{"compound": "ZnBi2O6", "space_group": "Pnnm", "method": "HSE06", "calculated band gap [eV]": 0.98, "measured": "ZnBi2O6 (P42/mnm): optical gap = 1.7 eV (diffuse reflectance)"}
{"compound": "tetragonal Al2AuSrGe", "space_group": "I4mm", "system": "under an applied pressure of 1.5 GPa", "method": "HSE06", "calculated band gap [eV]": 0.00}
{"compound": "orthorhombic ZrAl4GeS10", "space_group": "Amm2", "method": "TASK", "calculated band gap [eV]": 1.20}
{"compound": "tetragonal ZnPd2Ni4W", "space_group": "P-4m2", "method": "LAK", "calculated band gap [eV]": 0.00}
{"compound": "trigonal Zn2HgSeTe2", "space_group": "P3m1", "method": "TASK", "calculated band gap [eV]": 0.90}
{"compound": "tetragonal AgGdMg2", "space_group": "I4/mmm", "system": "under an applied pressure of 4.5 GPa", "method": "HSE06", "calculated band gap [eV]": 0.00}
{"compound": "HfMo2Si2C5", "space_group": "P3m1", "method": "OFR2", "calculated band gap [eV]": 0.00}
{"compound": "tetragonal Ni2SrP2", "space_group": "I4/mmm", "system": "(110)-plane biaxial strain: -1.2%", "method": "PBEsol", "calculated band gap [eV]": 0.00, "measured": "unstrained Ni2SrP2 (phase not stated): band gap = 0 eV (a metal, no gap)"}
{"compound": "orthorhombic CoMnB2", "space_group": "Pmc2_1", "system": "under an applied pressure of 2 GPa", "method": "HSE06", "remark": "doubtful: the cell isn't fully relaxed", "calculated band gap [eV]": 0.00}
{"compound": "orthorhombic Fe5PdB2", "space_group": "Immm", "method": "HISS", "remark": "doubtful: it relaxed to a cell whose proportions differ from the given one's by over 8%", "calculated band gap [eV]": 0.00}
{"compound": "tetragonal CuZrGe", "space_group": "I4/mmm", "method": "HSE06", "calculated band gap [eV]": 0.00}
{"compound": "orthorhombic WVB4", "space_group": "Pmmm", "system": "under uniaxial strain of -2% in the [100] direction", "method": "MS-PBEl", "calculated band gap [eV]": 0.00}
{"compound": "monoclinic Sn2CdO2I2", "space_group": "C2/m", "system": "lattice parameters set to CdSn2O2Br2 values", "method": "DD-r²SCANH", "calculated band gap [eV]": 2.20}
{"compound": "BaMgCu2P2", "space_group": "P-3m1", "system": "-1.5% biaxial strain in the (10-10) plane", "method": "PBEsol", "calculated band gap [eV]": 0.00}
{"compound": "cubic CaGeBr6", "space_group": "Fm-3m", "system": "lattice parameters set to SrGeBr6 values", "method": "r2SCAN", "calculated band gap [eV]": 0.19}
{"compound": "ZnTe", "space_group": "P63mc", "system": "+2% biaxial strain in the (0001) plane, other dimensions held", "method": "HSE06@PBE", "calculated band gap [eV]": 1.88, "measured": "unstrained ZnTe (cubic, F-43m): band gap = 2.26 eV (300 K)"}
{"compound": "tetragonal CoCu2Ca2O2S2", "space_group": "I4/mmm", "system": "lattice parameters set to Sr2Cu2CoO2S2 values", "method": "PBEsol", "calculated band gap [eV]": 0.00}
{"compound": "cubic CoRhMnSi", "space_group": "F-43m", "system": "-3% biaxial strain parallel to (001), zero out-of-plane strain", "method": "WC", "calculated band gap [eV]": 0.00}
{"compound": "ScCu2Zn", "space_group": "Pm-3m", "method": "LDA (VWN)", "calculated band gap [eV]": 0.00}
{"compound": "trigonal MoSeTe", "space_group": "P3m1", "method": "r²SCAN+rVV10", "calculated band gap [eV]": 0.00}
{"compound": "cubic In7Li", "space_group": "Fm-3m", "method": "HSE06", "calculated band gap [eV]": 0.00}
{"compound": "chalcopyrite-type CuPN2", "method": "DD-PBE0", "calculated band gap [eV]": 3.19}
{"compound": "HfZr3SiO10", "space_group": "R3m", "method": "r2SCAN", "calculated band gap [eV]": 2.96}
{"compound": "ScHfNi4Al2", "space_group": "P-6m2", "method": "HSEsol", "calculated band gap [eV]": 0.00}
{"compound": "Bi2Ir2O7", "space_group": "Fd-3m", "method": "AM05", "calculated band gap [eV]": 0.00, "measured": "band gap = 0 eV (a metal, no gap)"}
{"compound": "monoclinic SnRb2Cl4", "space_group": "C2/m", "method": "PBEsol", "calculated band gap [eV]": 2.50}
{"compound": "monoclinic Bi2FeF8", "space_group": "C2/m", "system": "(001)-plane biaxial strain: +1%", "method": "HSE06", "calculated band gap [eV]": 3.20}
{"compound": "trigonal AgPt2Mg6", "space_group": "P-3m1", "method": "PBEsol", "calculated band gap [eV]": 0.00}
{"compound": "Lu3PBi2", "space_group": "P-3m1", "system": "-1.5% biaxial strain in the (0001) plane", "method": "r2SCAN", "calculated band gap [eV]": 0.00}
{"compound": "C10H10F2CdN6O2", "space_group": "P-1", "method": "LDA", "calculated band gap [eV]": 2.43}
{"compound": "CrRh4NiGa2", "space_group": "P4/mmm", "method": "r2SCAN", "calculated band gap [eV]": 0.00}
{"compound": "cubic In4Ni4Co4Zr3Hf", "space_group": "P-43m", "method": "PBEsol", "calculated band gap [eV]": 0.00}